{"compound": "CaZn2Cu3", "space_group": "Cmmm, orthorhombic", "system": "-1.5% uniaxial strain along [100]", "method": "DFT (r2SCAN)", "longest Ca bond length in the first coordination shell [Å]": 3.290, "mean strain normal to the load axis [%]": 0.420}
{"compound": "potassium iodide", "space_group": "Pm-3m, cubic", "method": "DFT (r2SCAN)", "mean atomic volume [A^3/atom]": 39.6, "expt.": "KI (Fm-3m): volume 43.78 Å³/atom (diffraction)"}
{"compound": "Sn2GeSiO8", "space_group": "Cmmm, orthorhombic", "method": "DFT (PBE)", "computed electronic band gap [eV]": 1.10}
{"compound": "In2Ga3AlSb6", "space_group": "Cm", "method": "mBJ", "electron effective mass [m₀]": 0.06}